Calculated properties

GGA-PBE run on NbC (space group F-43m) finished: lattice constant a = 4.829 Å, density = 6.187 g/cm³, mean distance to the nearest neighbour = 2.091 Å, shortest distance from C to its first shell of neighbours = 2.091 Å, longest distance from C to its first shell of neighbours = 2.091 Å [measured: NbC (Fm-3m): density 7780 kg/m³ (298 K)]
GGA-PBE run on orthorhombic Zn3K2P2Br2 (space group Ima2) finished: lattice constant a = 14.15 Å, lattice constant b = 11.62 Å, lattice constant c = 6.189 Å, density = 3.237 g/cm³, mean distance to the nearest neighbour = 2.614 Å
PBE+U run on tetragonal TaCoLiO4 (space group P4322) finished: lattice constant a = 6.148 Å, lattice constant c = 8.482 Å
GGA-PBE run on WC-type NbN (space group P-6m2) finished: lattice constant a = 2.960 Å, lattice constant c = 2.881 Å, density = 8.119 g/cm³, mean distance to the nearest neighbour = 2.235 Å [measured: a = 2.95, c = 2.772 Å (WC type, N-deficient, NbN0.80-NbN0.90); NbN (phase not stated): density 8.4 g/cm³ (298 K)]
GGA-PBEsol run on cubic indium(II) telluride (space group Fm-3m), pressurized to 4 GPa finished: lattice constant a = 6.019 Å, density = 7.382 g/cm³, mean distance to the nearest neighbour = 3.010 Å [measured: InTe (I4/mcm) at ambient pressure: density 6.29 g/cm³ (298 K); InTe (NaCl type, Fm-3m): a = 6.154 Å (metastable, retained from high pressure, X-ray powder diffraction)]
LDA run on tetragonal CdZnTe2 (space group P-4m2), +2.4% isotropic strain within the (001) plane finished: lattice constant a = 4.461 Å, lattice constant c = 6.033 Å, density = 5.990 g/cm³, mean distance to the nearest neighbour = 2.660 Å, shortest distance from Te to its first shell of neighbours = 2.627 Å, longest distance from Te to its first shell of neighbours = 2.762 Å
GGA-PBE run on monoclinic Al6Se7 (space group P21/m) finished: lattice constant a = 8.879 Å, lattice constant b = 3.821 Å, lattice constant c = 16.90 Å, density = 4.207 g/cm³, mean distance to the nearest neighbour = 2.548 Å, β of the conventional cell = 100.3 °
GGA-PBE run on tetragonal GaPSe4 (space group I-4), -1.2% isotropic strain within the (001) plane finished: lattice constant a = 5.900 Å, lattice constant c = 9.497 Å, density = 4.185 g/cm³, mean distance to the nearest neighbour = 2.277 Å, shortest distance from Se to its first shell of neighbours = 2.240 Å, longest distance from Se to its first shell of neighbours = 2.462 Å
PBE+D3(BJ) run on monoclinic Sc2PCl2Br (space group P2/m) finished: lattice constant a = 6.054 Å, lattice constant b = 4.103 Å, lattice constant c = 13.21 Å, density = 2.755 g/cm³, mean distance to the nearest neighbour = 2.482 Å, β of the conventional cell = 93.51 °
GGA-PBEsol run on NaBaCeSbO6 (space group F-43m) finished: lattice constant a = 8.390 Å, density = 5.827 g/cm³, mean distance to the nearest neighbour = 2.210 Å, shortest distance from Ce to its first shell of neighbours = 2.201 Å, longest distance from Ce to its first shell of neighbours = 2.201 Å
GGA-PBEsol run on AuScO2 (space group P63/mmc), +3% biaxial strain in the (0001) plane finished: lattice constant a = 3.309 Å, lattice constant c = 11.91 Å, density = 8.055 g/cm³, longest distance from O to its first shell of neighbours = 2.134 Å, strain normal to the (0001) plane = -1.812 %
GGA-PBEsol run on orthorhombic Nb2TaN3 (space group Amm2) finished: lattice constant a = 2.862 Å, lattice constant b = 2.931 Å, lattice constant c = 15.23 Å, density = 10.62 g/cm³, mean distance to the nearest neighbour = 2.210 Å
PBE+D3(BJ) run on trigonal Mo2SSe3 (space group P3m1) finished: lattice constant a = 3.245 Å, lattice constant c = 12.57 Å, density = 6.677 g/cm³, mean distance to the nearest neighbour = 2.486 Å
GGA-PBE run on SrC2-II (space group C2/c), -1% uniaxial strain along [001] finished: lattice constant a = 7.081 Å, lattice constant b = 4.467 Å, lattice constant c = 7.815 Å, density = 3.159 g/cm³, mean distance to the nearest neighbour = 1.762 Å, shortest distance from Sr to its first shell of neighbours = 2.764 Å [measured: SrC2 (C2/c): a = 7.045, b = 4.468, c = 7.684 Å (powder X-ray diffraction, on the paper's own axes); unstrained SrC2 (tetragonal, I4/mmm): density 3.2 g/cm³]
GGA-PBEsol run on Si2GeC (space group Cm), at 16 GPa finished: lattice constant a = 12.06 Å, lattice constant b = 3.274 Å, lattice constant c = 5.981 Å, density = 4.344 g/cm³, mean distance to the nearest neighbour = 1.970 Å, shortest distance from Ge to its first shell of neighbours = 2.235 Å
GGA-PBE run on orthorhombic TiZrHf2O8 (space group Pmm2) finished: lattice constant a = 3.554 Å, lattice constant b = 3.557 Å, lattice constant c = 10.48 Å, density = 7.818 g/cm³, mean distance to the nearest neighbour = 2.028 Å
GGA-PBE run on YSc2In2N5 (space group Imm2), -0.5% uniaxial strain along [100] finished: lattice constant a = 3.292 Å, lattice constant b = 4.721 Å, lattice constant c = 16.45 Å, density = 6.215 g/cm³, mean distance to the nearest neighbour = 2.296 Å, shortest distance from In to its first shell of neighbours = 2.313 Å
GGA-PBEsol run on tetragonal zirconium titanate (space group I-4m2) finished: lattice constant a = 3.887 Å, lattice constant c = 10.15 Å, density = 4.400 g/cm³, mean distance to the nearest neighbour = 1.980 Å, shortest distance from Ti to its first shell of neighbours = 1.966 Å, longest distance from Ti to its first shell of neighbours = 1.978 Å [measured: ZrTiO4 (orthorhombic, Pbcn): density 5.15 g/cm³ (theoretical density from unit cell)]
r²SCAN run on orthorhombic Sn8AuSb (space group C222), pressurized to 2 GPa finished: lattice constant a = 6.436 Å, lattice constant b = 12.32 Å, lattice constant c = 6.704 Å, density = 7.926 g/cm³, mean distance to the nearest neighbour = 2.910 Å, shortest distance from Sb to its first shell of neighbours = 3.109 Å
GGA-PBEsol run on Li3Ag2 (space group P4/mmm) finished: lattice constant a = 3.159 Å, lattice constant c = 15.72 Å, density = 5.009 g/cm³, mean distance to the nearest neighbour = 2.709 Å
GGA-PBE run on CuPt-ordered Ga2PAs (space group R3m) finished: lattice constant a = 3.977 Å, lattice constant c = 19.49 Å, density = 4.578 g/cm³, mean distance to the nearest neighbour = 2.411 Å, shortest distance from Ga to its first shell of neighbours = 2.385 Å, longest distance from Ga to its first shell of neighbours = 2.484 Å
GGA-PBEsol run on PdPt3Ni4Si8 (space group Pm) finished: lattice constant a = 7.880 Å, lattice constant b = 3.459 Å, lattice constant c = 7.883 Å, density = 8.928 g/cm³, mean distance to the nearest neighbour = 2.330 Å, β of the conventional cell = 94.84 °
GGA-PBE run on orthorhombic SnIn3Au4 (space group Pmm2), -2.4% axial strain in the [001] direction finished: lattice constant a = 3.833 Å, lattice constant b = 4.386 Å, lattice constant c = 10.48 Å, density = 11.79 g/cm³, mean distance to the nearest neighbour = 2.801 Å, shortest distance from Au to its first shell of neighbours = 2.791 Å
PBE+U run on hexagonal FeRe2Sr3O9 (space group P63mc) finished: lattice constant a = 5.720 Å, lattice constant c = 13.87 Å